Computed values

PbCdSSe in P63mc, -2.25% uniaxial strain along [0001], other dimensions held | PBE | lowest optical phonon frequency at Γ (imaginary shown as negative) 13.78 1/cm
MoSe2, freestanding sheet, uniaxial strain of +1% parallel to the shortest primitive vector | GFN1-xTB (tight binding) | lowest optical phonon frequency at Γ (imaginary shown as negative) 138.6 1/cm
LiBiO3 in P21/c | PBEsol | lowest optical phonon frequency at Γ (imaginary shown as negative) 51.68 1/cm
Be2RuPt in P4/mmm, P = 2 GPa | r²SCAN+rVV10 | lowest optical phonon frequency at Γ (imaginary shown as negative) 117.8 1/cm
Ga in Cmce | PBEsol | lowest optical phonon frequency at Γ (imaginary shown as negative) 62.64 1/cm
Cr2P in I41/amd | PET-OMat-S (machine-learned potential) | lowest optical phonon frequency at Γ (imaginary shown as negative) -213.7 1/cm
Y4AgHg2In in R-3m | PET-OMat-S (machine-learned potential) | lowest optical phonon frequency at Γ (imaginary shown as negative) 44.93 1/cm
LiAgB2Si2 in P-3m1 | PET-OMat-S (machine-learned potential) | lowest optical phonon frequency at Γ (imaginary shown as negative) -66.87 1/cm
GaInAsBi in P3m1 | MACE-MPA-0 (machine-learned potential) | lowest optical phonon frequency at Γ (imaginary shown as negative) 35.82 1/cm
cubic perovskite KZnF3, [001] axis strained uniaxially by +1% | PBEsol | lowest optical phonon frequency at Γ (imaginary shown as negative) 117.8 1/cm | mean high-frequency relative permittivity 2.403 | long-wavelength refractive index n_∞ averaged over polarisation directions 1.550 | n_e − n_o 0.001; vs experiment: unstrained KZnF3 (Pm-3m): refractive index = 1.53 (at 589 nm); unstrained KZnF3 (cubic perovskite, Pm-3m): electronic permittivity = 2.34
Na2Li2OSe in R3m | PBEsol | lowest optical phonon frequency at Γ (imaginary shown as negative) -83.90 1/cm | mean high-frequency relative permittivity 3.961
VS2, freestanding sheet, constrained to the SnS2 lattice | MACE-MPA-0 (machine-learned potential) | lowest optical phonon frequency at Γ (imaginary shown as negative) -94.44 1/cm
ordered Zr0.5Ti0.5O2 in P-4m2 | PBEsol | lowest optical phonon frequency at Γ (imaginary shown as negative) -145.0 1/cm
ZrO2 in P42/nmc, [001] axis strained uniaxially by -1.2% | PBEsol | lowest optical phonon frequency at Γ (imaginary shown as negative) 129.8 1/cm
HfZrSiN3 in P3m1 | SevenNet-l3i5 (machine-learned potential) | lowest optical phonon frequency at Γ (imaginary shown as negative) 112.3 1/cm
ordered GaP0.5As0.5 in P3m1 | CHGNet 0.3.0 (machine-learned potential) | lowest optical phonon frequency at Γ (imaginary shown as negative) 58.42 1/cm
ReMoO6 in P2/m | PET-OMat-S (machine-learned potential) | lowest optical phonon frequency at Γ (imaginary shown as negative) -179.4 1/cm
MgAlSe2I in P2/m | TPSS | lowest optical phonon frequency at Γ (imaginary shown as negative) 45.94 1/cm
BeSiN2 in P-6m2 | PET-OMat-S (machine-learned potential) | lowest optical phonon frequency at Γ (imaginary shown as negative) -511.4 1/cm
PbFCl-type SrFCl, [100] axis strained uniaxially by +1.5% | PBEsol | lowest optical phonon frequency at Γ (imaginary shown as negative) 103.4 1/cm | mean high-frequency relative permittivity 2.983 | long-wavelength refractive index n_∞ averaged over polarisation directions 1.727; vs experiment: unstrained SrFCl (P4/nmm): electronic permittivity = 2.71 (in the basal plane), refractive index = 1.651 (at 589 nm, middle principal value)
ordered Mg0.75Zn0.25O in Pm-3m, [110] axis strained uniaxially by +1% | PBE | lowest optical phonon frequency at Γ (imaginary shown as negative) 174.2 1/cm | mean high-frequency relative permittivity 3.738 | long-wavelength refractive index n_∞ averaged over polarisation directions 1.933
ScYAl2O6 in Imm2 | PBEsol | lowest optical phonon frequency at Γ (imaginary shown as negative) -81.42 1/cm | mean high-frequency relative permittivity 4.390 | long-wavelength refractive index n_∞ averaged over polarisation directions 2.095
YAl2N3 in Immm, constrained to the YSc2N3 lattice | r²SCAN | lowest optical phonon frequency at Γ (imaginary shown as negative) -335.7 1/cm
WC-type NbN | PBE | lowest optical phonon frequency at Γ (imaginary shown as negative) 503.5 1/cm
orthorhombic PtSi in Pnma, P = 6 GPa | PBEsol | lowest optical phonon frequency at Γ (imaginary shown as negative) 24.85 1/cm
TiSiO4 in Cmmm, ε_biax = +1% in the (001) plane, all other strains zero | PET-OMat-S (machine-learned potential) | lowest optical phonon frequency at Γ (imaginary shown as negative) 53.07 1/cm
cubic double perovskite Sr2ZnWO6 | PBE | lowest optical phonon frequency at Γ (imaginary shown as negative) -139.3 1/cm
wurtzite BN, ε_biax = +3% in the (0001) plane, all other strains zero | PBE | lowest optical phonon frequency at Γ (imaginary shown as negative) 467.2 1/cm | mean high-frequency relative permittivity 4.679; vs experiment: unstrained BN (phase not stated): electronic permittivity = 4.5
YGaAl2N4 in P3m1, constrained to the InGaAl2N4 lattice | PBEsol | lowest optical phonon frequency at Γ (imaginary shown as negative) 57.53 1/cm
Sr4Bi2PN in Amm2 | MACE-MPA-0 (machine-learned potential) | lowest optical phonon frequency at Γ (imaginary shown as negative) -95.32 1/cm
ordered NbS1.5Se0.5 in P3m1 | GFN1-xTB (tight binding) | lowest optical phonon frequency at Γ (imaginary shown as negative) -47.50 1/cm
KLaO2 in R-3m | r²SCAN | lowest optical phonon frequency at Γ (imaginary shown as negative) 91.93 1/cm